At the DFT (r2SCAN) level, CaPt3O6 [Cmmm] (temperature: 300) shows a c-axis κ_lat at 300 K from first-principles Boltzmann transport (r²SCAN) of 50.28 W/(m K).
According to DFT (r2SCAN), NaHgCdInTe4 [I-4] (temperature: 300) has a c-axis κ_lat at 300 K from first-principles Boltzmann transport (r²SCAN) of 0.53 W/(m K).
At the DFT (r2SCAN) level, CaLa2Ga4As4O2 [P-3m1] (temperature: 300) shows a c-axis κ_lat at 300 K from first-principles Boltzmann transport (r²SCAN) of 4.60 W/(m K).
According to r2SCAN+rVV10, RuOs3Ge4 [R3] (temperature: 300) has a c-axis κ_lat at 300 K from first-principles Boltzmann transport (r²SCAN) of 8.77 W/(m K).
At the r2SCAN+rVV10 level, ZnGa2GeAs4 [I-42m] (temperature: 300) shows a c-axis κ_lat at 300 K from first-principles Boltzmann transport (r²SCAN) of 27.13 W/(m K) and a Δκ_L/κ_L from natural to isotopically pure composition (r2SCAN+vdW, 300 K) of 2.7 %.
According to r2SCAN+rVV10, V2O5 [P4/n] (temperature: 300) has a c-axis κ_lat at 300 K from first-principles Boltzmann transport (r²SCAN) of 2.28 W/(m K). When V2O5 (Pmmn) is measured, the thermal conductivity is 4.4 W/(m K) (298 K).
According to DFT (r2SCAN), Be2SnSiP4 [P-4m2] (temperature: 300, grain: 20) has a c-axis κ_lat at 300 K from first-principles Boltzmann transport (r²SCAN) of 23.61 W/(m K).
According to DFT (r2SCAN), YAlO3 perovskite (temperature: 300, grain: 20) has a c-axis κ_lat at 300 K from first-principles Boltzmann transport (r²SCAN) of 11.76 W/(m K). In experiments on YAlO3 (Pnma), the thermal conductivity is 11 W/(m K) (orthorhombic, single crystal, 300 K, undoped).
According to r2SCAN+rVV10, KTlIn2TeSe3 [C2] (temperature: 300) has a c-axis κ_lat at 300 K from first-principles Boltzmann transport (r²SCAN) of 0.49 W/(m K).
According to r2SCAN+rVV10, ZnAl2GeSb4 [I-4] (temperature: 300) has a c-axis κ_lat at 300 K from first-principles Boltzmann transport (r²SCAN) of 25.16 W/(m K).
At the DFT (r2SCAN) level, Ge7SiO16 [Cmmm] (temperature: 300) shows a c-axis κ_lat at 300 K from first-principles Boltzmann transport (r²SCAN) of 50.96 W/(m K).
At the DFT (r2SCAN) level, half-Heusler TiNiSn [F-43m] shows a c-axis κ_lat at 300 K from first-principles Boltzmann transport (r²SCAN) of 17.70 W/(m K). In experiments on TiNiSn (F-43m), the thermal conductivity is 8 W/(m K) (half-Heusler, polycrystal, 298 K, approximate, total, arc melted and annealed, steady state).
According to DFT (r2SCAN), ZnGa2TiN4 [I-42m] (temperature: 300) has a c-axis κ_lat at 300 K from first-principles Boltzmann transport (r²SCAN) of 59.26 W/(m K) and a κ_L(isotopically pure)/κ_L(natural) − 1 (r2SCAN, 300 K) of 6.9 %.
At the DFT (r2SCAN) level, NaCu3Hf2O6 [C2/m] (temperature: 300) shows a c-axis κ_lat at 300 K from first-principles Boltzmann transport (r²SCAN) of 9.58 W/(m K).
According to DFT (r2SCAN), CdIn2GeN4 [Pmn2_1] (temperature: 300) has a c-axis κ_lat at 300 K from first-principles Boltzmann transport (r²SCAN) of 30.53 W/(m K).
At the r2SCAN+rVV10 level, ZnBeTe2 [P-4m2] (temperature: 300) shows a c-axis κ_lat at 300 K from first-principles Boltzmann transport (r²SCAN) of 18.86 W/(m K).
According to r2SCAN+rVV10, WMoS4 [P-6m2] (temperature: 300) has a c-axis κ_lat at 300 K from first-principles Boltzmann transport (r²SCAN) of 1.75 W/(m K) and a Δκ_L/κ_L from natural to isotopically pure composition (r2SCAN+vdW, 300 K) of 26.5 %.
According to DFT (r2SCAN), Li2Ca3O4 [R-3m] (temperature: 300, grain: 20) has a c-axis κ_lat at 300 K from first-principles Boltzmann transport (r²SCAN) of 9.45 W/(m K).
According to r2SCAN+rVV10, CsDySb2Te5 [Pnma] (temperature: 300) has a c-axis κ_lat at 300 K from first-principles Boltzmann transport (r²SCAN) of 0.41 W/(m K).
At the DFT (r2SCAN) level, Mg2Nb2O7 [C2/c] (temperature: 300) shows a c-axis κ_lat at 300 K from first-principles Boltzmann transport (r²SCAN) of 6.53 W/(m K).
According to DFT (r2SCAN), Zn2AuGaTe4 [I-42m] (temperature: 300) has a c-axis κ_lat at 300 K from first-principles Boltzmann transport (r²SCAN) of 1.25 W/(m K).
According to r2SCAN+rVV10, Rb2PdSnTe4 [I4/mcm] (temperature: 300) has a c-axis κ_lat at 300 K from first-principles Boltzmann transport (r²SCAN) of 1.43 W/(m K).
At the DFT (r2SCAN) level, HgTaO3 [P4_12_12] (temperature: 300) shows a c-axis κ_lat at 300 K from first-principles Boltzmann transport (r²SCAN) of 2.15 W/(m K).
According to DFT (r2SCAN), rutile HfO2 [P4_2/mnm] (temperature: 300) has a c-axis κ_lat at 300 K from first-principles Boltzmann transport (r²SCAN) of 34.45 W/(m K) and a r2SCAN-calculated κ_ph/CLTE at T = 300 K of 9.49 MW/m. As measured, HfO2 (monoclinic, P21/c) has a thermal conductivity of 1.14 W/(m K).
According to DFT (r2SCAN), LaMgBiO [P4/nmm] (temperature: 300) has a c-axis κ_lat at 300 K from first-principles Boltzmann transport (r²SCAN) of 2.48 W/(m K).
At the r2SCAN+rVV10 level, wurtzite BAs [P6_3mc] (temperature: 300) shows a c-axis κ_lat at 300 K from first-principles Boltzmann transport (r²SCAN) of 872.95 W/(m K). Experiment gives BAs (F-43m) a thermal conductivity of 1160 W/(m K) (295 K, time-domain thermoreflectance).
According to DFT (r2SCAN), Rb4KTlCd2Ga2Se8 [P2_1] (temperature: 300) has a c-axis κ_lat at 300 K from first-principles Boltzmann transport (r²SCAN) of 0.24 W/(m K).
At the DFT (r2SCAN) level, BeGe2O5 [Pnnm] (temperature: 300) shows a c-axis κ_lat at 300 K from first-principles Boltzmann transport (r²SCAN) of 20.86 W/(m K).
At the r2SCAN+rVV10 level, Sn3TeSe2 [Pnma] (temperature: 300) shows a c-axis κ_lat at 300 K from first-principles Boltzmann transport (r²SCAN) of 0.77 W/(m K).
According to DFT (r2SCAN), La2Zr2O5S2 [I4/mmm] (temperature: 300) has a c-axis κ_lat at 300 K from first-principles Boltzmann transport (r²SCAN) of 4.10 W/(m K).
According to r2SCAN+rVV10, TiGeO4 [Cmmm] (temperature: 300) has a c-axis κ_lat at 300 K from first-principles Boltzmann transport (r²SCAN) of 31.36 W/(m K).
According to DFT (r2SCAN), MgBe2O3 [Imm2] (temperature: 300) has a c-axis κ_lat at 300 K from first-principles Boltzmann transport (r²SCAN) of 39.06 W/(m K).